First-principles data

We ran HSE on TaHf₂S₂Se₄ in P3m1 (+0.8% axial strain in the [0001] direction) and found that its density of states within about 0.2 eV of the Fermi energy is 0.210 states/eV per atom.
We ran HSE06+D3 on C₁₀H₁₄O₄Pt in P1̄ and found that its mean atomic volume is 9.3 Å^3/atom. Experiment gives it a volume of 9.54 Å³/atom (200 K, diffraction).
We ran vdW-DF2 on Y₄P₃Bi in Pm3̄m and found that its polycrystalline P-wave velocity is 5.135 km/s, its isotropic aggregate VS is 3.079 km/s and its θD from the mean sound velocity is 339.1 K.
When α-B2O3 in P3121 (started as P3121) is calculated with HSE06@PBE, the calculated bandgap is 8.53 eV. Experiment gives it a band gap of 9.0 eV (α, hexagonal).